| compound | symmetry | system | experimental value | functional | remark | result |
|---|---|---|---|---|---|---|
| C15 HfW2 | Fd-3m | - | volume 18.08 Å³/atom (diffraction) | PBEsol | - | volume 17.9 Å³/atom |
| ScGaAl2N4 | P4mm | - | - | MACE-MPA-0+D3(BJ) (machine-learned potential) | - | bulk modulus 221 GPa |
| Ti2CN | P-6m2 | - | - | PW91 | - | density of states within about 0.2 eV of the Fermi level 0.356 states/eV per atom; mean Fermi velocity 4.469 10⁵ m/s |
| LaGa2 | P6/mmm | - | - | MS2 | - | density of states within about 0.2 eV of the Fermi level 0.529 states/eV per atom; mean Fermi velocity 4.798 10⁵ m/s |
| ZnO | F-43m | +1.5% (001) biaxial strain, out-of-plane dimension fixed | - | PET-OMat-S (machine-learned potential) | - | energy relative to the unstrained cell 4.629 meV/atom; mean in-plane stress, positive in tension 3.839 GPa |
| alpha-Ti | P63/mmc | - | plasma energy 2.52 eV (Drude fit by eye to infrared optical constants) | PW91 | - | density of states within about 0.2 eV of the Fermi level 1.102 states/eV per atom; mean Fermi velocity 2.483 10⁵ m/s; Drude plasma energy (mean over directions) 3.821 eV; Drude plasma energy (in the basal plane) 3.770 eV; Drude plasma energy (along c) 3.919 eV; resistivity times mean free path, ρλ (mean over directions) 11.66 10⁻¹⁶ Ω m² |
| fluorite-type NbH2 | - | uniaxial [001] strain of +1.2% | - | r2SCAN | without LO-TO splitting | top optical phonon 1288 cm-1 |
| MgLiBi | F-43m | - | - | PET-OMAD-S (machine-learned potential) | - | bulk modulus 39 GPa |
| Al2PSb | P3m1 | - | - | PBE | - | volume 25.2 Å³/atom |
| chalcopyrite GaAlAs2 | I-42d | - | - | HSE06@PBE | - | theoretical band gap 2.00 eV |
| L12 TaCo3 | Pm-3m | +1% uniaxial strain along [001] | - | PET-OMat-S (machine-learned potential) | - | energy relative to the unstrained cell 0.716 meV/atom; uniaxial stress, positive in tension 1.944 GPa |
| ZrAl | P4/mmm | - | - | PBEsol | - | density of states within about 0.4 eV of the Fermi level 0.728 states/eV per atom; shear modulus (Hill average) 58.77 GPa; Young's modulus (Hill average) 149.8 GPa; highest zone-centre vibration of the computed cell 312.6 cm⁻¹; Poisson's ratio (Hill average) 0.275; longitudinal speed of sound in a polycrystal 6.017 km/s |
| cubic SrCl2 | - | under biaxial strain of +2% in the (001) plane | - | LDA | - | energy relative to the unstrained cell 5.806 meV/atom; mean in-plane stress, positive in tension 1.711 GPa |
| delta-TiH2 | - | under 3 GPa | - | PBEsol | - | density of states within about 0.2 eV of the Fermi level 0.553 states/eV per atom; mean Fermi velocity 1.969 10⁵ m/s; elastic constant C11 135.4 GPa; elastic constant C12 176.9 GPa; elastic constant C44 -16.58 GPa |
| RuVN2 | P-6m2 | - | - | r2SCAN | - | lowest optical phonon at the zone centre (negative if imaginary) -189.6 cm⁻¹ |
| AlCu | P63/mmc | - | AlCu (C2/m): resistivity 11.4 μΩ cm | r2SCAN | - | phonon-limited resistivity at 300 K 7.8 μΩ cm |